Computed values

Crystal & Symmetry & System & lab value & Functional & Mean atomic volume [Å³ per atom] \\
\hline
Ti2Mo2CN & I-4m2, tetragonal & - & - & PET-OMat-S (machine-learned potential) & 12.8 \\
C-type Y2O3 & - & biaxially strained by -1.2% in the (001) plane & unstrained Y2O3 (Ia-3): volume = 14.87 Å³/atom (diffraction) & PBEsol & 14.5 \\
KInCu2O4 & Amm2 & - & - & PBEsol & 12.9 \\
LiHgB2C2 & P-3m1, trigonal & at 6 GPa & - & PBE+D3(BJ) & 9.6 \\